DFT results

Task: estimate the HSE06 hybrid DFT result for CsInTeO3Br2 (P-1, #2).
Answer: computed lowest direct bandgap 4.53 eV, computed band gap with SOC 4.28 eV, crystallographic density Dx 4.31 g/cc and formation energy with respect to competing phases 44 meV per atom

Q: What does HSE06 hybrid DFT give for CuTa3O8 (P-62m)?
A: The computed lowest direct bandgap is 2.61 eV.

Q: What does r2SCAN+U give for CuLi5O3 (Pm, #6) (spin-restricted)?
A: The computed lowest direct bandgap is 2.40 eV.

Task: estimate the HSE06 hybrid DFT result for Be2Al3BS8 (P1).
Answer: computed lowest direct bandgap 3.92 eV

Task: estimate the HSE06 hybrid DFT result for GaCuTeS (Cc, #9).
Answer: computed lowest direct bandgap 1.63 eV

Q: What does HSE06 hybrid DFT give for SnGeBr8 (F-43m, #216)?
A: The computed lowest direct bandgap is 3.14 eV and the computed band gap with SOC is 2.97 eV.

Task: estimate the r2SCAN+U result for MgCo2As2O8 (C2/m, #12).
Answer: computed lowest direct bandgap 2.91 eV and computed band gap with SOC 2.89 eV

Q: What does HSE06 hybrid DFT give for CaGeN2 (Pca21)?
A: The computed lowest direct bandgap is 3.81 eV and the computed band gap with SOC is 3.80 eV.

Task: estimate the HSEsol result for Tc2GaAlGeSi (P4mm).
Answer: computed lowest direct bandgap 1.42 eV, computed band gap with SOC 1.15 eV, crystallographic density Dx 8.09 g/cc and formation energy with respect to competing phases 18 meV per atom

Q: What does HSE06 hybrid DFT give for CuGaSi2As4 (I-4)?
A: The computed lowest direct bandgap is 1.29 eV, the computed band gap with SOC is 1.04 eV, the crystallographic density Dx is 4.80 g/cc and the formation energy with respect to competing phases is -16 meV per atom.

Task: estimate the HSE06 hybrid DFT result for Al2Ir2Ru2TiZr (P-4m2, #115).
Answer: computed lowest direct bandgap 0.86 eV, crystallographic density Dx 11.13 g/cc and formation energy with respect to competing phases 12 meV per atom

Task: estimate the HSE06 hybrid DFT result for α-AgGaO2 (R-3m).
Answer: computed lowest direct bandgap 3.42 eV
When AgGaO2 (β, cristobalite structure, Pna21) is measured, the band gap is 2.18 eV.

Task: estimate the HSE06 hybrid DFT result for InSbS (Pnma, #62).
Answer: computed lowest direct bandgap 1.85 eV

Task: estimate the HSE06 hybrid DFT result for CuSiB6 (Pbca) (no spin).
Answer: computed lowest direct bandgap 1.97 eV and crystallographic density Dx 3.68 g/cc

Task: estimate the HSE06 hybrid DFT result for UAgS3 (R-3, #148).
Answer: computed lowest direct bandgap 2.01 eV and computed band gap with SOC 1.69 eV

Task: estimate the HSE06 hybrid DFT result for Mo2WScLiO8 (Cmc21, #36).
Answer: computed lowest direct bandgap 2.44 eV, computed band gap with SOC 2.43 eV, crystallographic density Dx 6.43 g/cc and formation energy with respect to competing phases 1 meV per atom

Task: estimate the HSE06 hybrid DFT result for Be2Ge3O8 (P21/c, #14).
Answer: computed lowest direct bandgap 4.81 eV and computed band gap with SOC 4.81 eV

Task: estimate the HSE06 hybrid DFT result for Be2GeS4 (I-4).
Answer: computed lowest direct bandgap 3.37 eV, crystallographic density Dx 2.98 g/cc and formation energy with respect to competing phases 58 meV per atom

Task: estimate the HSE06 hybrid DFT result for CdHg5S6 (P31m, #157).
Answer: computed lowest direct bandgap 0.71 eV, crystallographic density Dx 6.99 g/cc and formation energy with respect to competing phases 1 meV per atom

Task: estimate the rev-vdW-DF2 result for N2H8HfBr6 (Fm-3m, #225).
Answer: computed lowest direct bandgap 3.01 eV

Task: estimate the HSE06 hybrid DFT result for Ta2SmLaO8 (P2, #3) (remark: 4f levels left out).
Answer: computed lowest direct bandgap 5.87 eV and computed band gap with SOC 5.53 eV

Q: What does HSE06 hybrid DFT give for PtSi2O5 (Pnma, #62)?
A: The computed lowest direct bandgap is 3.97 eV, the crystallographic density Dx is 4.19 g/cc and the formation energy with respect to competing phases is 141 meV per atom.

Task: estimate the HSE06 hybrid DFT result for half-Heusler MgLiSb.
Answer: computed lowest direct bandgap 2.51 eV and computed band gap with SOC 1.44 eV

Task: estimate the HSE06 hybrid DFT result for BiSr6S2ClF10 (I4mm, #107).
Answer: computed lowest direct bandgap 1.34 eV

Q: What does HSE06 hybrid DFT give for Hf(CN2)2 (Pn-3m)?
A: The computed lowest direct bandgap is 4.10 eV.

Task: estimate the r2SCAN meta-GGA result for Al3Ca3KGe3O14 (Cm, #8).
Answer: computed lowest direct bandgap 4.04 eV

Task: estimate the HSE06 hybrid DFT result for KGaSnSi4P2 (P3m1).
Answer: computed lowest direct bandgap 0.66 eV

Q: What does r2SCAN+U give for Mn2PbSrSi2O9 (Pca21, #29)?
A: The computed lowest direct bandgap is 1.83 eV.

Task: estimate the HSEsol result for YBiO3 (R3c).
Answer: computed lowest direct bandgap 4.53 eV, crystallographic density Dx 7.42 g/cc and formation energy with respect to competing phases 71 meV per atom
In the lab, YBiO3 (defective fluorite-type cubic, Fm-3m) shows a smallest direct gap of 3.6 eV (film, spectroscopic ellipsometry and optical transmission).

Task: estimate the HSE06 hybrid DFT result for ZrLa2Se5 (Pnma, #62).
Answer: computed lowest direct bandgap 1.41 eV

Q: What does HSE06 hybrid DFT give for cubic dimagnesium stannide?
A: The computed lowest direct bandgap is 2.10 eV.
In experiments on it, the smallest direct gap is 1.2 eV.

Q: What does HSE06 hybrid DFT give for Na2Hf3O8 (C2/m, #12)?
A: The computed lowest direct bandgap is 4.21 eV and the crystallographic density Dx is 5.78 g/cc.